{"formula": "CaSr26O27", "sg": "Fm-3m", "xc": "r2SCAN0", "ΔHf [eV/atom]": -2.96}
{"formula": "InHg2CuTe4", "sg": "Pmn2_1", "xc": "r2SCAN+rVV10", "V/N [Å3/atom]": 32.3}
{"formula": "zinc-blende BeS", "sg": "F-43m", "case": "(110) surface", "xc": "r2SCAN+rVV10", "electron affinity χ from a semilocal functional [eV]": 3.18, "semi-local DFT ionization potential (IP) [eV]": 6.71}
{"formula": "In3Pd2Mg(1 1 1) surface", "sg": "Fd-3m", "xc": "DFT-r2SCAN", "surface energy per unit area [J/m2]": 0.68}
{"formula": "Bi3SbTe6", "sg": "P2_1/m", "xc": "r2SCAN+D4", "V/N [Å3/atom]": 36.0}
{"formula": "CoScSi3", "sg": "Cmmm", "xc": "DFT-r2SCAN", "net magnetic moment μ [μB/atom]": 0.00}
{"formula": "BeCu2SiTe4", "sg": "I-4", "xc": "DFT-r2SCAN", "V/N [Å3/atom]": 25.0}
{"formula": "Rb3V5O14", "sg": "P31m", "xc": "DFT-r2SCAN", "V/N [Å3/atom]": 15.9, "measured": "volume 15.76 Å³/atom (296 K, diffraction)"}
{"formula": "AlInS3", "sg": "P6_1", "xc": "DFT-HSE06", "V/N [Å3/atom]": 24.0}
{"formula": "GaKTe2(2 1 1) surface", "sg": "I-42d", "xc": "r2SCAN+rVV10", "surface energy per unit area [J/m2]": 0.37}
{"formula": "monoclinic cobalt monogermanide", "xc": "DFT-r2SCAN", "elastic shear modulus [GPa]": 96, "Young's modulus (Y) [GPa]": 242}
{"formula": "Fe3CoAl4", "sg": "P4/mmm", "case": "double counting: fixed, kelvin: 600, wavelength: 633", "xc": "r2SCAN+DMFT at 600 K with a fixed double counting", "band gap in the paramagnetic state (DMFT optics) [eV]": 0.0, "reflectivity at 633 nm (DMFT) [%]": 50, "α(633 nm) from DMFT [per μm]": 56.0, "optical spectral weight ratio SW_DMFT/SW_band (0.5 eV cutoff) [%]": 58, "DMFT solar absorptance of a flat metal surface [%]": 47, "visible light transmittance of a 10 nm metal film (DMFT) [%]": 33}
{"formula": "BiIrNa", "sg": "P4/nmm", "xc": "DFT-r2SCAN", "net magnetic moment μ [μB/atom]": 0.00}
{"formula": "In3Ce(1 0 0) surface", "sg": "Pm-3m", "xc": "DFT-r2SCAN", "surface energy per unit area [J/m2]": 0.85}
{"formula": "trigonal lithium hexafluorozirconate", "xc": "DFT-r2SCAN", "compression modulus [GPa]": 66}
{"formula": "WPb2O5(1 1 -1) surface", "sg": "C2/m", "xc": "DFT-r2SCAN", "valence band maximum below the vacuum level [eV]": 5.73}